1. BaSnS2 (P2_1/c): GGA-PBEsol shortest distance between two atoms 2.539 Å
2. Ba2LaNbO6 (C2/m), (010) surface, 6.1 Å film: GGA-PBEsol electron affinity 1.67 eV
3. 2H-GaSb(11-20) surface, 6.5 Å film: GLLB-SC calculated smallest direct gap 1.449 eV; vs observed: GaSb (P63mc): band gap 0.84 eV (nanostructure, monochromated valence EELS onset)
4. NbS2Br2 (P-1): GLLB-SC calculated band gap 2.52 eV
5. Sc2GeSiO7 (Cm): SevenNet-0 (machine-learned potential) bulk modulus 143 GPa
6. Sn (Fm-3m): r²SCAN volume 27.4 Å³/atom; vs observed: Sn (I41/amd): volume 27.05 Å³/atom (diffraction)
7. CrTaO4 (I41md), (110) surface, 9.3 Å film: PET-OMat-S (machine-learned potential) surface energy 1.17 J/m2
8. alpha-TiCl3: PBE+D3(BJ) lattice constant a 5.955 Å, lattice constant c 17.61 Å; vs observed: a = 6.122, c = 17.52 Å (α)
9. CaF2 (Pnma), (010) surface, 7.1 Å film: GGA-PBEsol electron affinity 1.20 eV
10. scheelite-type BaWO4(001) surface (I4_1/a), 9.7 Å film: HSE06@PBE electron affinity 1.90 eV
11. PbSi2Ge2C5 (R3m): PET-OMat-S (machine-learned potential) volume 12.7 Å³/atom
12. InGa3O6 (Cm), P substitutional on O (site 6 of 6), 1 in 18: r²SCAN substitution energy 5.29 eV
13. α-LiFeO2-type LiInO2, neutral antisite Li on the In sublattice, under +1.2% of biaxial strain in the (001) plane, 32-atom cell, from the pure elements: GGA-PBEsol defect formation energy 3.13 eV
14. β-Si3N4(0001) surface, 7.3 Å film: GGA-PBE mean distance to the nearest neighbour 1.693 Å, distance between the film's outermost nuclei 6.444 Å, shortest distance between two atoms 1.618 Å
15. Ta3Hf2C5 (Cm): MACE-MPA-0 (machine-learned potential) bulk modulus 238 GPa
16. MgGeSSe (R3m), neutral S vacancy, 28-atom cell, from the pure elements: PET-OMat-S (machine-learned potential) defect formation energy 2.75 eV